Simulation summary

Q: What does DD-RSH-CAM with spin-orbit coupling give for PtGeSe (space group #198)?
A: The calculated band gap is 0.9 eV.

Q: What does DFT (r2SCAN) give for MgNi3Cu2 (space group R3m)?
A: The calculated band gap is 0.0 eV.

Q: What does hybrid DFT (HSE06) give for PbGa2S4 (space group #70)?
A: The calculated band gap is 3.2 eV.
Measurements on it find a band gap of 2.85 eV (single crystal, 300 K, optical absorption).

Q: What does hybrid DFT (HSE06) give for In4SnSe2S6 (space group #160)?
A: The calculated band gap is 0.9 eV.

Task: estimate the r2SCAN+rVV10 result for AgZnAlTe3 (space group #8).
Answer: calculated band gap 1.2 eV

Q: What does hybrid DFT (HSE06) give for Rb2Cu2HfTe4 (space group P42/mcm)?
A: The calculated band gap is 2.0 eV.

Task: estimate the r2SCANh result for NaBi7Sc8(BO3)16 (space group #148).
Answer: calculated band gap 0.0 eV

Task: estimate the hybrid DFT (HSE06) result for B2O3 (diboron trioxide) (space group #148).
Answer: calculated band gap 6.4 eV
Experimentally, B2O3 (α, hexagonal, P3121) has a band gap of 9.0 eV.

Q: What does hybrid DFT (HSE06) give for Ra3SnSi3Se (space group #12)?
A: The calculated band gap is 1.0 eV.

Task: estimate the hybrid DFT (HSE06) result for Cd6SnSe8 (space group #216).
Answer: calculated band gap 0.9 eV

Task: estimate the HSE06+D3 result for BiSeO4 (space group P-1).
Answer: calculated band gap 4.0 eV

Q: What does G0W0 with spin-orbit coupling give for YTeF (space group #187)?
A: The calculated band gap is 1.7 eV.

Q: What does DFT (r2SCAN) give for Ni2AuSn4 (space group R-3m)?
A: The calculated band gap is 0.0 eV.

Q: What does hybrid DFT (HSE06) give for Ag5CuV2O8 (space group P1)?
A: The calculated band gap is 1.9 eV.

Q: What does hybrid DFT (HSE06) give for ordered Sn0.1Ge0.4Si0.5 (space group #82)?
A: The calculated band gap is 1.1 eV.

Q: What does hybrid DFT (HSE06) give for Ba2V2Te2O11 (space group #11)?
A: The calculated band gap is 4.6 eV.

Q: What does hybrid DFT (HSE06) give for KAsF6 (space group R-3)?
A: The calculated band gap is 8.2 eV.

Q: What does hybrid DFT (HSE06) give for Hf3Sn7O20 (space group #10)?
A: The calculated band gap is 3.2 eV.

Q: What does DFT (r2SCAN) give for NiCd (space group #63)?
A: The calculated band gap is 0.0 eV.

Task: estimate the hybrid DFT (HSE06) result for MgGaOSCl (space group #164).
Answer: calculated band gap 4.1 eV

Task: estimate the r2SCAN+rVV10 result for Ga2SiSe4 (space group #23).
Answer: calculated band gap 2.1 eV

Q: What does hybrid DFT (HSE06) give for SiBAsO6 (space group #5)?
A: The calculated band gap is 6.5 eV.

Q: What does hybrid DFT (HSE06) give for InP3 (indium triphosphide) (space group #166)?
A: The calculated band gap is 0.0 eV.

Q: What does DD-r2SCANH give for Dy3Sc2Ga3O12 garnet (remark: 4f levels left out)?
A: The calculated band gap is 6.6 eV.